Computed values

Calculations on the Mg2SnSiN4 (100) surface (I-4) (9.4-Å-thick slab) with HSE yield an electron affinity (EA) of 5.17 eV. With MACE-MPA-0 (machine-learned potential), we obtain for the (001) surface of RuO2 (P42/mnm) (7.8 Å film) a surface energy σ of 1.71 J m-2. When bulk SnS2 (4-layer polytype, P63mc) is measured, the band gap is 2.22 eV (optical absorption). With HSE06@PBE, we obtain for a two-dimensional (2D) nanosheet of 4H-SnS2 (5L) a calculated E_g of 2.00 eV. Calculations on v_C× in Hf2CN (R-3m) (28-atom supercell, referenced to the pure elements) with revTPSS (remark: doubtful: it includes the strain energy of another functional's geometry) yield a formation energy E_f of 2.28 eV. Calculations on Cr2TiS4 (C2/m) with r2SCAN+rVV10 yield a magnetic moment per atom of 0.91 Bohr magnetons per atom. With GGA-PBEsol, we obtain for Al5As4Sb (I-4m2) an E_f of -0.35 eV atom⁻¹. Calculations on the (100) surface of PdSe2 (Pa-3) (6.2 Å film) with GGA-PBEsol yield a mean density of states in a window of roughly ±0.2 eV centred on E_F of 0.261 states/eV per atom. With r²SCAN, we obtain for Zn3CdSe4O12 (P-1) (remark: doubtful: it includes the strain energy of another functional's geometry) an E_f of -1.17 eV atom⁻¹.